Simulation summary

SnGe2Si2 (R3m, rhombohedral)
functional: HISS
calculated electronic band gap: 0.87 eV

Ba4SbICl4 (Cm, monoclinic), +0.5% uniaxial strain along [010]
functional: AM05
calculated electronic band gap: 1.70 eV

HfPt4S10 (C2/m, monoclinic)
functional: DFT-HSE06
calculated electronic band gap: 1.57 eV

Ag3Ga2 (P-3m1, trigonal)
functional: DFT-HSE06
calculated electronic band gap: 0.00 eV

Mo3Co2Ni (P-6m2, hexagonal)
functional: WC
calculated electronic band gap: 0.00 eV

GaAl2As2Sb (P3m1)
functional: TASK
calculated electronic band gap: 0.76 eV

V4Pt (C2/m)
functional: DFT (LDA)
calculated electronic band gap: 0.00 eV

MgIn2O4 (R3m, rhombohedral)
functional: DD-RSH-CAM
calculated electronic band gap: 4.26 eV

CsAlSi (P-6m2, hexagonal)
functional: TASK
calculated electronic band gap: 0.57 eV

InAlN2 (R3m), -0.8% biaxial strain in the (10-10) plane
functional: DD-RSH-CAM
calculated electronic band gap: 2.16 eV
expt.: Al0.5In0.5N (alloy, wurtzite, P63mc): optical gap = 2.56 eV (film, sputtered on sapphire, degenerate n-type 10^20-10^21 cm-3, Burstein-Moss shifted)

In3AlNAs3 (Cm, monoclinic), on the lattice of In3AlNP3
functional: optB88-vdW
calculated electronic band gap: 0.00 eV

Cs2AgBiCl6 double perovskite, -0.8% biaxial strain in the (001) plane
functional: DFT-HSE06
calculated electronic band gap: 2.76 eV
expt.: unstrained Cs2AgBiCl6 (cubic double perovskite, Fm-3m): band gap = 2.77 eV (powder, optical absorption)